Computed values

Compound; Symmetry; System; experiment; Functional; Result
Sr2CrRuO6; R-3, #148; transition: Curie; -; PBE force theorem, mean field; Curie point from molecular-field theory with force-theorem exchange constants 819 K
Ba3MoTc2O9; C2/m, #12; -; -; r2SCAN+U; "D_calc 7.07 g/cm3; signed distance to the hull of all other phases (positive above) 8 meV atom⁻¹"
LiHgMoF6; P-31c; -; -; r2SCAN+U; "D_calc 5.77 g/cm3; signed distance to the hull of all other phases (positive above) 65 meV atom⁻¹"
YZn3P3; P63/mmc, #194; -; -; HSE06; net magnetic moment μ 0.00 μB per atom
Lu2Sc5Cr3N10; C2, #5; -; -; HSE06+D3; "theoretical lowest direct bandgap 1.67 eV; D_calc 6.80 g/cm3"
Zr2Be3Si; P63/mmc, #194; -; -; PBE; ΔHf -0.33 eV atom⁻¹
Rb5TlO4; Pmmn, #59; -; -; r2SCAN; net magnetic moment μ 0.00 μB per atom
CrGeO3; P21/c, #14; -; -; r2SCAN+U; D_calc 5.91 g/cm3
TlCuSb2Te4; Cmc21, #36; temperature: 300, doping: 20; -; a constant relaxation time in r2SCAN with spin-orbit coupling; "constant-relaxation-time thermoelectric power for 10²⁰ electrons/cm³ at 300 K -80 μV/K; constant-relaxation-time thermoelectric power for 10²⁰ holes/cm³ at 300 K 166 μV/K"
AuUTe2; P3m1, #156; -; -; PBE; "maximum on-site magnetic moment 2.67 μB; magnetization 0.27 T; Fermi-level spin polarization magnitude 79 %; magnetic energy difference ΔE = E_other − EFM (lowest-energy other order) 24 meV per magnetic atom"
silicon monoarsenide; R3m, #160; -; -; r2SCAN; ΔHf -0.11 eV atom⁻¹
KAs2Te; C2/c, #15; -; -; r2SCAN+rVV10; cell volume per atom 31.5 A^3/atom
PdGeI6; R-3, #148; -; -; HSE06; theoretical lowest direct bandgap 0.69 eV
disilver sulfide; Cmcm, #63; -; Ag2S (P21/c): cohesive energy = 3.03 eV per atom (heats of formation); diffusion Monte Carlo on cohesion (with LDA's fixed nodes); DMC atomization energy per atom 2.81 eV atom⁻¹
Ni2Hf3Ta2O13; Pm, #6; -; -; PBE; net magnetic moment μ 0.00 μB per atom
NaCuNiF6; R3, #146; -; -; HSE06; cell volume per atom 12.1 A^3/atom
NaEuZn3O5; R3m, #160; -; -; r2SCAN; theoretical lowest direct bandgap 0.46 eV
LiNiCoO3; C2/m, #12; -; -; r2SCAN+U; net magnetic moment μ 0.00 μB per atom
Mn3As; Cmcm, #63; -; -; LDA; energy of the FM state above the lowest magnetic order (collinear or noncollinear) 223 meV per magnetic atom
MgBe4SiP2; R-3m; -; -; r2SCAN; "D_calc 2.30 g/cm3; cohesive energy Ec 3.80 eV atom⁻¹"
BaFe2Te3; Amm2; -; -; r2SCAN+rVV10; "maximum on-site magnetic moment 3.19 μB; magnetization 0.00 T; magnetic energy difference ΔE = E_other − EFM (lowest-energy other order) -130 meV per magnetic atom"
Ca2Cu3O4Cl2; I4/mmm; -; -; r2SCAN; theoretical band-gap energy 0.57 eV
Fe2TiGa; Fm-3m, #225; compare: mixture; volume = 12.54 Å³/atom (diffraction); PBEsol; "volume calculated with the PBEsol functional 11.89 A^3/atom; formation energy calculated with the PBEsol functional -0.413 eV atom⁻¹; maximum local magnetic moment (PBEsol) 0.57 μB"
Sr2CoRuO6; C2/m; -; -; r2SCAN; cell volume per atom 12.2 A^3/atom